DFT results

HgZnSn2As4 (space group I-4); PET-OMAD-S (machine-learned potential); G_H 24.86 GPa; Young's modulus (Voigt–Reuss–Hill average) 64.94 GPa; C11 76.35 GPa; C12 45.76 GPa; C13 45.11 GPa; C33 77.29 GPa
Ni2CuAl3 (space group P-3m1), on the lattice of Pd2CuAl3; MACE-MPA-0 (machine-learned potential) (remark: without LO-TO splitting); highest-frequency Γ mode without LO–TO splitting 240 cm-1
NiO (space group R-3m); SCAN+rVV10; calculated VBM–CBM gap 2.54 eV; vs measured: band gap 4.0 eV (powder, O K-edge x-ray emission and absorption)
Rh4TiAl3 (space group P4/mmm); DFT-r2SCAN; calculated VBM–CBM gap 0.00 eV
Pt2Nb (space group Immm); DFT-r2SCAN; mean atomic volume 15.8 Å3/atom; vs measured: volume 15.60 Å³/atom (diffraction)
Mg3AuPt2 (space group P4/mmm), at 3 GPa; DFT-PBEsol; lowest optical-branch frequency at the BZ center (negative for an imaginary mode) 66.18 cm-1
SnCs2BrCl3I2 (space group Fmm2), +3% biaxial strain in the (100) plane, other dimensions held; DFT-r2SCAN; E_strain 4.855 meV/atom; average in-plane stress (tensile positive) 0.626 GPa
SnCdSb2 (space group I-42d), +2.4% biaxial strain in the (100) plane, other dimensions held; optB88-vdW; calculated VBM–CBM gap 0.00 eV
BiNa2SbSe4 (space group P2/m); DFT-PBEsol; conduction-band effective mass 0.16 m₀
Ag2SiSe3 (space group Cmc2_1); PET-OMAD-S (machine-learned potential); mean atomic volume 23.9 Å3/atom
CaSc3N (space group Pm-3m); PET-OMat-S (machine-learned potential); longitudinal wave speed c_L in a polycrystal 5.474 km s⁻¹; polycrystalline transverse sound velocity 2.453 km s⁻¹; Debye temperature (elastic) 300.4 K
Ra2ZrSnO6 (space group Fm-3m); LAK; mean atomic volume 15.3 Å3/atom
Sn2PbGeSe8 (space group P2/m); rVV10; mean atomic volume 25.8 Å3/atom
AuSrF5 (space group P-1); DFT-PBEsol; mean atomic volume 17.4 Å3/atom
AuLi2As (space group Cmcm); PET-MAD-S 1.6 (machine-learned potential); enthalpy of formation -0.64 eV per atom
Au2Pd8FeCr (space group Fmmm); DFT-r2SCAN (remark: not the ground state); enthalpy of formation -0.10 eV per atom
BeZn4S5 (space group I-4m2); DFT-PBEsol; refractive index difference n_e − n_o 0.012
AgSiAs (space group R3m); DFT-PBEsol; lowest optical-branch frequency at the BZ center (negative for an imaginary mode) 64.52 cm-1
Pt2Cl5F3 (space group Cm); DFT-HSE06 (remark: doubtful); hole effective mass m_h* harmonically averaged over directions 2.217 m₀
Cs2ZrBr5Cl (space group Cm); DFT-PBEsol; K_0 11 GPa
SnPb2MgTe3S (space group Pm); optB86b-vdW; hole effective mass m_h* harmonically averaged over directions 0.127 m₀
Al3BAs4 (space group R3m); DFT-r2SCAN; a-axis length 3.869 angstrom; lattice parameter c 38.29 angstrom; calculated density 3.928 g/cm3; mean nearest-neighbour distance 2.314 angstrom
InAuZr (space group F-43m); DFT-HSE06; calculated min. direct gap 0.904 eV
zinc-blende CdSe, +1.5% biaxial strain in the (111) plane; bond-order (force field); mean atomic volume 28.1 Å3/atom; vs measured: unstrained CdSe (P63mc): volume 28.05 Å³/atom (diffraction)
Au2LaB2C (space group I4/mmm); DFT-r2SCAN (remark: without LO-TO splitting); highest-frequency Γ mode without LO–TO splitting 1394 cm-1
In2Cd3MgCa6 (space group I4mm); DFT (LDA) (remark: doubtful: it includes the strain energy of another functional's geometry); enthalpy of formation -0.40 eV per atom
beta-Ga2O3, +1% biaxial strain in the (001) plane; DFT-PBEsol; low-frequency dielectric constant 12.0; vs measured: unstrained Ga2O3 (β, monoclinic, C2/m): static permittivity 10
BaLaNi2As2 (space group P-3m1); AM05; enthalpy of formation -0.88 eV per atom
CuNiRhSc (space group F-43m); DFT-HSE06; mean atomic volume 13.9 Å3/atom
Al4Sb3N (space group Cm); DFT-r2SCAN; mean atomic volume 23.4 Å3/atom
Nb2B (space group R3m); SevenNet-l3i5 (machine-learned potential) (remark: without LO-TO splitting); highest-frequency Γ mode without LO–TO splitting 482 cm-1
Sc2Co3PtAg2 (space group Fmmm); PET-OMat-S (machine-learned potential); mean atomic volume 15.2 Å3/atom